DFT results

InGa3P2As2 (R3m) by DFT-r2SCAN -> volume 23 Å3/atom
Al2In2NAs3 (No. 115) by DFT-PBEsol -> volume 22 Å3/atom
VSTe (I212121) by DFT-PBEsol -> volume 26 Å3/atom
tetragonal MoB by HISS -> volume 10 Å3/atom [measured: volume = 10.23 Å³/atom (diffraction)]
Cu4Ag3Ni (No. 10) by DFT-PBEsol -> volume 13 Å3/atom
VMo3S8 (No. 25) by DFT (LDA) -> volume 17 Å3/atom
MgCoV2 (No. 216) by PET-OMat-S (machine-learned potential) -> volume 14 Å3/atom
MnGa2Al6 (P-62m) by mBEEF -> volume 15 Å3/atom
InBr (No. 63) by DFT-r2SCAN -> volume 33 Å3/atom [measured: volume = 32.67 Å³/atom (diffraction)]
Ni4Pd5 (No. 71), uniaxial strain ∥ [100]: +1% by DFT-r2SCAN -> volume 13 Å3/atom
AuVTi2 (No. 40) by DFT-HSE06 -> volume 16 Å3/atom
Cd6S2SeTe3 (No. 8), biaxially strained by -1% in the (001) plane by PET-OMAD-S+D3(BJ) (machine-learned potential) -> volume 29 Å3/atom
MgZn6Se5Te2 (R3m) by DFT-r2SCAN -> volume 25 Å3/atom
MnAs2O6 (No. 162), ferromagnetic alignment by MS1 -> volume 11 Å3/atom
Mg2Pb4Se5Te (No. 164) by DFT-r2SCAN -> volume 27 Å3/atom
Ge2Bi2Te5 (No. 1), P1 configuration, 56% heteroatomic pairs by DFT-HSE06 -> volume 33 Å3/atom
ScLuCs2Se4 (No. 166) by HSEsol -> volume 29 Å3/atom
Sn2In3Pd4Sb (No. 156) by PET-OMat-S (machine-learned potential) -> volume 22 Å3/atom
CoBaO2 (No. 67), biaxially strained by +0.75% in the (010) plane by DFT-PBEsol -> volume 14 Å3/atom [measured: unstrained CoBaO2 (P3121): volume = 16.62 Å³/atom (diffraction)]
Ti2ZrHfO8 (No. 89) by SevenNet-l3i5 (machine-learned potential) -> volume 11 Å3/atom
Ta4Hf5 (P-3m1) by DFT-r2SCAN -> volume 20 Å3/atom
Al3Co2 (No. 139) by revTPSS -> volume 12 Å3/atom
Cu2Ca3O4Cl2 (No. 139), biaxially strained by +2% in the (100) plane by PET-OMat-S (machine-learned potential) -> volume 15 Å3/atom
Ti2TaNbO8 (Pnc2), at 12 GPa by DFT-r2SCAN -> volume 11 Å3/atom
Mo3S4Se2 (No. 8) by r2SCAN+D3(BJ) -> volume 19 Å3/atom
wurtzite InN by DFT-r2SCAN -> volume 16 Å3/atom [measured: volume = 15.39 Å³/atom (diffraction)]
Ag2HgGeTe4 (Pmn21) by DFT-r2SCAN -> volume 32 Å3/atom
AgCu3Zn4 (P4/mmm), +1.5% uniaxial strain along [001] by DFT-r2SCAN -> volume 13 Å3/atom
Cr3V2 (No. 139), biaxially strained by -2% in the (001) plane by r2SCAN-L -> volume 12 Å3/atom
Ca2HfTiO6 (I4/m), +2.4% uniaxial strain along [100] by DFT-r2SCAN -> volume 12 Å3/atom
Zr6CBi (No. 148) by SevenNet-0 (machine-learned potential) -> volume 22 Å3/atom
Hg2Pb2SSe3 (No. 8) by DFT-r2SCAN (remark: doubtful: it relaxed to a cell whose proportions differ from the given one's by over 8%) -> volume 27 Å3/atom